When hexagonal Co9Mo (No. 187) is calculated with PET-OMat-S (machine-learned potential), the enthalpy of formation is 0.08 eV/atom. We ran LAK on monoclinic zinc tin nitride (No. 14) (remark: doubtful: it includes the strain energy of another functional's geometry) and found that its ΔE relative to Ima2 is -353.7 meV per atom. When hexagonal NbCuAg2O4 (No. 187) is calculated with DFT (PBEsol), the enthalpy of formation is -0.99 eV/atom. We ran DFT (PBE) on tetragonal NbHfPb2O6 (No. 99) (10 GPa) and found that its lattice parameter a is 4.048 angstrom, its c-axis lattice parameter is 8.114 angstrom, its volumetric mass density is 9.763 g/cc, its nearest-neighbor distance averaged over all atoms is 2.154 angstrom and its average distance from the Nb site to its 6 nearest neighbors is 2.015 angstrom. We ran DFT (LDA) on tetragonal SnSi4C5 (No. 119) ((100) plane strained biaxially by -1.5%) (remark: doubtful) and found that its average electron effective mass is 0.37 m0. When monoclinic Ge4SSeTe2 (No. 6) ((010) plane strained biaxially by -0.5%) is calculated with DFT (PBEsol), the lattice parameter a is 4.130 angstrom, the unit cell dimension b is 4.013 angstrom, the c-axis lattice parameter is 11.40 angstrom, the volumetric mass density is 5.777 g/cc, the nearest-neighbor distance averaged over all atoms is 2.659 angstrom and the shortest Se–neighbor distance in the first coordination shell is 2.638 angstrom. We ran PBE+U on tetragonal Tl2ZnPr4Eu (No. 140) and found that its average volume per atom is 31.3 A^3/atom. We ran MS2 on rhombohedral silver sulfide bromide (No. 155) (remark: doubtful: it includes the strain energy of another functional's geometry) and found that its enthalpy of formation is -0.06 eV/atom. We ran mBJ on AgAl5S8 (F-43m) (at 12 GPa) and found that its computed E_g is 2.22 eV. When alpha-cristobalite silica ((110) plane strained biaxially by +2%) is calculated with DFT (LDA), the average electron effective mass is 0.55 m0. Experiment gives SiO2 (amorphous) an electron mass of 0.5 m_e (film, tunnelling effective mass, thermally grown thin oxide, Fowler-Nordheim tunnelling). When 1T-palladium ditelluride is calculated with MACE-MPA-0 (machine-learned potential), the average volume per atom is 25.4 A^3/atom. Measurements on it find a volume of 23.90 Å³/atom (113 K, diffraction). When tetragonal LaOBiS2 is calculated with PBE+D3(BJ) (remark: doubtful), the direction-averaged optical dielectric constant is 13.33 and the polarization-averaged long-wavelength refractive index is 3.651. We ran DFT (LDA) on α-NaAlO2 (R-3m) and found that its average electron effective mass is 0.41 m0. When trigonal scandium aluminate (No. 156) (10 GPa) is calculated with SevenNet-0 (machine-learned potential), the average volume per atom is 10.1 A^3/atom. As measured, ScAlO3 (Pnma) at ambient pressure has a volume of 9.30 Å³/atom (283 K, diffraction). We ran PBE+D3 on nitratine (sodium nitrate) ((0001) plane strained biaxially by -2%) and found that its elastic strain energy is 2.005 meV per atom and its mean in-plane stress σ_∥ (positive = tensile) is -1.293 GPa. We ran MACE-MPA-0 (machine-learned potential) on Ge2InSbS5 (R3m) (remark: doubtful: it includes the strain energy of another functional's geometry) and found that its enthalpy of formation is -0.28 eV/atom.